Computed values

| Compound | Space group | System | experiment | Theory | Remark | Result |
|---|---|---|---|---|---|---|
| coesite (SiO2) | C2/c | -1% biaxial strain in the (010) plane | unstrained SiO2 (rutile (stishovite), P42/mnm): highest zone-centre phonon = 967 cm⁻¹ (Raman scattering) | PBEsol | without LO-TO splitting | top optical phonon 1203 cm-1 |
| tetragonal RhAu2Zn4 | I4/mmm | - | - | PBEsol | - | volume 16 Å³/atom |
| monoclinic ordered In0.25Al0.5Ga0.25As0.5Sb0.5 | Pm | +1.5% equibiaxial strain in (010) | - | PET-OMAD-S (machine-learned potential) | - | lowest optical phonon at the zone centre (negative if imaginary) 38.97 cm⁻¹ |
| trigonal RuCoPbO6 | P312 | external pressure of 8 GPa | - | r2SCAN | - | density of states within about 0.2 eV of the Fermi level 0.320 states/eV per atom; spin polarisation near the Fermi level -13.57 %; largest spin moment on one atom 1.563 μB |
| monoclinic Ca5AsP7 | Cm | - | - | PET-OMAD-S+D3(BJ) (machine-learned potential) | - | bulk modulus 60 GPa |
| rhombohedral ordered Zn0.5Hg0.5GeO3 | R3 | - | - | mBJ | - | mean electron mass 0.26 m_e |
| tetragonal NiAu3 | P4/mmm | - | - | WC+SOC | - | computed band gap 0.0 eV |
| BaLi2AlS4 | I222 | - | - | PBEsol | - | energy of formation -1.3 eV/atom |
| orthorhombic Ba2SiO4 | Fddd | - | Ba2SiO4 (Pnma): highest zone-centre phonon = 910 cm⁻¹ (powder, Raman) | r2SCAN | without LO-TO splitting | top optical phonon 875 cm-1 |
| trigonal BeCd2Se3 | P3m1 | - | - | r2SCAN+D3(BJ)-ATM | - | computed smallest direct gap 1.421 eV |
| KInO2 | R-3m | - | - | HSE06 | - | lowest optical phonon at the zone centre (negative if imaginary) 111.7 cm⁻¹ |
| Ag2Cu2Sn | I4mm | - | - | HISS | - | density of states within about 0.2 eV of the Fermi level 0.231 states/eV per atom |
| trigonal Ga2BP3 | P3m1 | - | - | PET-OMat-S (machine-learned potential) | - | energy of formation -0.2 eV/atom |
| orthorhombic NbAl5 | Amm2 | - | - | PBEsol | without LO-TO splitting | top optical phonon 319 cm-1 |
| chalcopyrite AgAlS2 | - | +2.4% biaxial strain in (001), no Poisson relaxation | unstrained AgAlS2 (I-42d): band gap = 3.13 eV (single crystal, room-temperature gap) | HSE06 | - | computed band gap 3.0 eV |
| rhombohedral Cu5Pb | R32 | - | - | PBEsol | - | density 10.69 g/cm³; mean distance to the nearest neighbour 2.598 Å; lattice constant a 4.669 Å; lattice constant c 12.96 Å; mean distance from the Cu site to its 12 nearest neighbours 2.678 Å |